compound & space group & functional & result & experimental value \\
\hline
VMo3B4 & Pm & optB88-vdW & calculated bandgap energy 0.00 eV & - \\
dreyerite (BiO$_4$V) & - & LAK & average volume per atom 14.7 Å³/atom & volume = 14.63 Å³/atom (diffraction) \\